First-principles data

PBEsol + spin-orbit coupling run on Zn3Pt2NiY3 [P-62m] finished: room-temperature resistivity = 53.0 μΩ·cm
DFT (r2SCAN) run on Bi6Rh7La4 [Im-3m] finished: room-temperature resistivity = 110.0 μΩ·cm
DFT (PBEsol) run on FeMn3B4 [Pm] finished: room-temperature resistivity = 41.0 μΩ·cm
DFT (r2SCAN) run on TbPtSn [Pnma] finished: room-temperature resistivity = 39.0 μΩ·cm
DFT (PBEsol) run on Ni3Mn [I4/mmm] finished: room-temperature resistivity = 10.0 μΩ·cm [lab value: Ni3Mn (ordered fcc, Pm-3m): resistivity = 30 μΩ cm (atomically ordered, before neutron irradiation)]
DFT (PBEsol) run on Sc3In [Pm-3m] finished: room-temperature resistivity = 41.0 μΩ·cm
PBEsol + spin-orbit coupling run on PdBaSb2 [Cmcm] finished: room-temperature resistivity = 39.0 μΩ·cm
DFT (r2SCAN) run on Ni2HoSi2 [I4/mmm] finished: room-temperature resistivity = 17.0 μΩ·cm
DFT (PBEsol) run on EuPdIn2 [Cmcm] finished: room-temperature resistivity = 20.0 μΩ·cm
DFT (r2SCAN) run on Cu3Au-type Ir3V finished: room-temperature resistivity = 11.0 μΩ·cm
DFT (r2SCAN) run on Al2Zn2La [I4/mmm] finished: room-temperature resistivity = 14.0 μΩ·cm
DFT (r2SCAN) run on Zn4AgMg [F-43m] finished: room-temperature resistivity = 11.0 μΩ·cm
DFT (r2SCAN) run on Al3Co3Si4 [Im-3m] finished: room-temperature resistivity = 30.0 μΩ·cm
DFT (r2SCAN) run on Al3Ni2La [Cmcm] finished: room-temperature resistivity = 23.0 μΩ·cm
DFT (r2SCAN) run on Sn4Pt3 [R-3m] finished: room-temperature resistivity = 13.0 μΩ·cm
DFT (PBEsol) run on Hf2Co21B6 [Fm-3m] finished: room-temperature resistivity = 28.0 μΩ·cm
DFT (r2SCAN) run on CaC2-type yttrium dicarbide finished: room-temperature resistivity = 14.0 μΩ·cm [lab value: resistivity = 89 μΩ cm (tetragonal)]
DFT (r2SCAN) run on ThCr2Si2-type Co2ScSi2 finished: room-temperature resistivity = 14.0 μΩ·cm
DFT (PBEsol) run on CuNi [P4/nmm] finished: room-temperature resistivity = 3.0 μΩ·cm
DFT (r2SCAN) run on B2 RuAl [Pm-3m] finished: room-temperature resistivity = 6.8 μΩ·cm [lab value: resistivity = 14.3 μΩ cm (polycrystal, 300 K, van der Pauw)]
DFT (r2SCAN) run on Ru6ScP4 [P-6m2] finished: room-temperature resistivity = 48.0 μΩ·cm
PBEsol + spin-orbit coupling run on Au3Hf [Pmmn] finished: room-temperature resistivity = 23.0 μΩ·cm
DFT (r2SCAN) run on Ti3Al2O [P4132] finished: room-temperature resistivity = 110.0 μΩ·cm
DFT (r2SCAN) run on Ba4PdZn3 [Pmm2] finished: room-temperature resistivity = 130.0 μΩ·cm
DFT (r2SCAN) run on Ni2LaGeAs [P4/nmm] finished: room-temperature resistivity = 25.0 μΩ·cm
PBEsol + spin-orbit coupling run on HfCuSiAs [P4/nmm] finished: room-temperature resistivity = 18.0 μΩ·cm
DFT (r2SCAN) run on Zn3Zr3N [Fd-3m] finished: room-temperature resistivity = 120.0 μΩ·cm
DFT (r2SCAN) run on GaTi4C3 MAX phase finished: room-temperature resistivity = 19.0 μΩ·cm
DFT (PBEsol) run on Sn4Fe6ScGe2 [P6/mmm] finished: room-temperature resistivity = 160.0 μΩ·cm
DFT (r2SCAN) run on Ni6ScP4 [P-6m2] finished: room-temperature resistivity = 35.0 μΩ·cm
DFT (PBEsol) run on AlMnFe2 [I4mm] finished: room-temperature resistivity = 190.0 μΩ·cm
DFT (r2SCAN) run on InSc8S4 [I4/m] finished: room-temperature resistivity = 54.0 μΩ·cm